orthorhombic ErBiW<sub>2</sub>O<sub>9</sub> (erbium bismuth tungsten oxide) [Pnma, no. 62]; MS2; formation enthalpy -2.33 eV/atom
orthorhombic MoBr<sub>3</sub> (molybdenum bromide) [Pmmn, no. 59]; PBE+D3; formation enthalpy -0.52 eV/atom; vs measured: MoBr3 (phase not stated): formation enthalpy -284 kJ/mol (298 K)
α-ThC2 [C2/c]; optB86b-vdW; formation enthalpy -0.34 eV/atom; vs measured: formation enthalpy -122.2 kJ/mol (monoclinic, 298 K)
β-MnB; optB88-vdW; formation enthalpy -0.46 eV/atom; vs measured: formation enthalpy -75.3 kJ/mol (298 K)
hexagonal Ti<sub>2</sub>Ga intermetallic [P6<sub>3</sub>/mmc, no. 194]; BEEF-vdW, with its ensemble's spread; formation enthalpy -0.38 eV/atom; vs measured: formation enthalpy -117 kJ/mol (give or take 0.015, by high-temperature direct synthesis calorimetry)
A15 Nb<sub>3</sub>Sn; AM05; formation enthalpy -0.23 eV/atom; vs measured: NbSn0.3333 (alloy, Pm-3n): formation enthalpy -21.59 kJ/mol, or -0.1678 eV/atom (298 K, Knudsen effusion mass spectrometry at high temperature)
cubic Bi<sub>12</sub>GeO<sub>20</sub> [I23, no. 197]; BEEF-vdW; formation enthalpy -1.29 eV/atom
orthorhombic ZnGeN<sub>2</sub> [Pna2<sub>1</sub>, no. 33]; revPBE+D3; formation enthalpy -0.22 eV/atom